Calculated properties

Task: estimate the PET-OMat-S (machine-learned potential) result for V2CN in No. 166.
Answer: volume 8.9 Å³ per atom

Task: estimate the EAM (force field) result for CoNi6Cu in P4/mmm (-0.8% uniaxial strain along [001]).
Answer: volume 11.0 Å³ per atom

Task: estimate the PET-OMat-S+D3(BJ) (machine-learned potential) result for HfZrSe4 in No. 119 (+3% uniaxial strain along [001]).
Answer: lowest optical phonon at the zone centre (negative if imaginary) 38.94 cm⁻¹

Task: estimate the DFT-PBEsol result for Sn3Ge3N8 in Pm (-3% biaxial strain in the (001) plane).
Answer: volume 13.7 Å³ per atom

Q: What does DFT-PBE give for rock-salt HfC in No. 225 (-2.4% biaxial strain in the (001) plane)?
A: The density is 13.10 g/cm³, the mean distance to the nearest neighbour is 2.268 Å, the shortest distance from Hf to its first shell of neighbours is 2.268 Å, the longest distance from Hf to its first shell of neighbours is 2.348 Å and the strain normal to the (001) plane is 1.038 %.
Experimentally, unstrained HfC (Fm-3m) has a density of 12.7 g/cm³ (ceramic, 298 K).

Task: estimate the DFT-PBE result for InGaCdO4 in R3m.
Answer: density 6.429 g/cm³, mean distance to the nearest neighbour 2.067 Å, lattice constant a 3.431 Å, lattice constant c 27.43 Å and mean distance from the Cd site to its 4 nearest neighbours 2.188 Å

Q: What does WC give for HfO2 in No. 137 (-3.6% biaxial strain in the (001) plane)?
A: The computed smallest direct gap is 4.545 eV.
In the lab, unstrained HfO2 (monoclinic, P21/c) shows a smallest direct gap of 5.61 eV (powder, 300 K, diffuse reflectance).

Task: estimate the DFT-PBE result for SrAg4Bi2 in R-3m.
Answer: computed band gap 0.00 eV

Q: What does SevenNet-l3i5+D3(BJ) (machine-learned potential) give for orthorhombic tridymite (SiO2) in No. 20 (+1.6% uniaxial strain along [100]) (remark: without LO-TO splitting)?
A: The highest zone-center phonon is 1219 cm⁻¹.
Experiment gives unstrained SiO2 (rutile (stishovite), P42/mnm) a highest zone-centre phonon of 967 cm⁻¹ (Raman scattering).

Task: estimate the GFN1-xTB (tight binding) result for TiPt2Se6 in P-3m1 (+2.4% uniaxial strain along [1-100], other dimensions held).
Answer: density of states within about 0.2 eV of the Fermi level 1.042 states/eV per atom, energy relative to the unstrained cell -1.351 meV/atom and uniaxial stress, positive in tension 0.099 GPa

Task: estimate the DFT (LDA) result for VPtTe4 in No. 10 (+3% biaxial strain in the (100) plane, other dimensions held).
Answer: computed band gap 0.00 eV

Task: estimate the DFT-PBE result for Hf4CN3 in No. 65 (-1% biaxial strain in the (001) plane).
Answer: longest distance from C to its first shell of neighbours 2.268 Å and strain normal to the (001) plane 0.635 %